Computed values

HgMg4Se2Te3 (space group R3m), uniaxial strain ∥ [11-20]: -0.8%; DFT (PBEsol); volume per atom 31 Å³ per atom
Sc2InN (space group R-3m), uniaxial strain ∥ [0001]: +1%; SevenNet-0 (machine-learned potential); volume per atom 17 Å³ per atom
IrRh2Pt12 (space group I4/m), under 20 GPa; SevenNet-0 (machine-learned potential); volume per atom 14 Å³ per atom
Pb4Bi4Se5Te5 (space group Pm); rev-vdW-DF2; volume per atom 32 Å³ per atom
WAs (space group I41md); LDA+SOC; volume per atom 16 Å³ per atom
NaBiS2 (space group I41/amd); DFT (PBEsol); volume per atom 23 Å³ per atom
NiPt (space group P2/m); DFT (PBEsol); volume per atom 13 Å³ per atom
NpNi2Si2 (space group I4/mmm); DFT (r2SCAN); volume per atom 15 Å³ per atom
Fe3PdNi12 (space group P4/mmm); DFT (r2SCAN); volume per atom 11 Å³ per atom
Sc2PBi (space group P63/mmc); TM; volume per atom 22 Å³ per atom
NiAs-type scandium monotelluride; rev-vdW-DF2; volume per atom 25 Å³ per atom
CdB2Te4 (space group I422); PET-OMat-S (machine-learned potential); volume per atom 26 Å³ per atom
Pb4Ge3Sn (space group Amm2), under 1 GPa; DFT (PBEsol); volume per atom 32 Å³ per atom
Sr2GaSe4 (space group P21/c); DFT (PBEsol); volume per atom 27 Å³ per atom
Ti3O (space group R32), under 8 GPa; PET-MAD-S 1.6 (machine-learned potential); volume per atom 13 Å³ per atom; vs observed: Ti3O (P-31c) at ambient pressure: volume = 13.72 Å³/atom (diffraction)
Ba2CoAuN (space group P4/mmm), +0.5% biaxial strain in the (001) plane; DFT (r2SCAN); volume per atom 24 Å³ per atom
LaCoSn6 (space group P4/mmm), at 1 GPa; hybrid DFT (HSE06); volume per atom 26 Å³ per atom
TaAu5 (space group P4/mmm), uniaxial strain ∥ [100]: +1.5%; EAM (force field); volume per atom 17 Å³ per atom
Ti4MoSi3 (space group Cmmm), at 2 GPa; DFT (PBEsol); volume per atom 14 Å³ per atom
Y4GeBiSe2 (space group Cmmm); DFT (PBEsol); volume per atom 25 Å³ per atom
Sc3Au2Zn2Ge2 (space group Cm); SevenNet-0 (machine-learned potential); volume per atom 18 Å³ per atom
C8H5NiS5 (space group P21), at 3 GPa; MACE-MPA-0+D3(BJ) (machine-learned potential) (remark: doubtful: it relaxed to a cell whose proportions differ from the given one's by over 8%); volume per atom 12 Å³ per atom; vs observed: C8H5NiS5 (P21) at ambient pressure: volume = 14.36 Å³/atom (293 K, diffraction)
WRuCoAl (space group Pmmm); HSEsol; volume per atom 13 Å³ per atom
MgZnS2 (space group P-4m2), -0.75% biaxial strain in the (001) plane; DFT (LDA); volume per atom 20 Å³ per atom
Ru2B3 (space group P63/mmc); OFR2; volume per atom 9 Å³ per atom; vs observed: volume = 9.36 Å³/atom (diffraction)
Co3Cu7 (space group C2/m); EAM (force field); volume per atom 12 Å³ per atom
Cu3AlGa2Te6 (space group P31m); PET-MAD-S 1.6 (machine-learned potential); volume per atom 28 Å³ per atom
Pt5InAl4 (space group P4/mmm); DFT (PBEsol); volume per atom 15 Å³ per atom
Ba2TlNbO6 (space group R-3); DFT (r2SCAN); volume per atom 15 Å³ per atom
carbon (space group C2/m), uniaxial strain ∥ [100]: -0.5%; vdW-DF2; volume per atom 6 Å³ per atom; vs observed: unstrained C (Fd-3m): volume = 5.67 Å³/atom (313 K, diffraction)
Y4CoNi3Sn2 (space group Cm), -0.5% biaxial strain in the (010) plane; PET-MAD-S 1.6 (machine-learned potential); volume per atom 20 Å³ per atom
Se2I (space group C2/m); r²SCAN+D3(BJ); volume per atom 31 Å³ per atom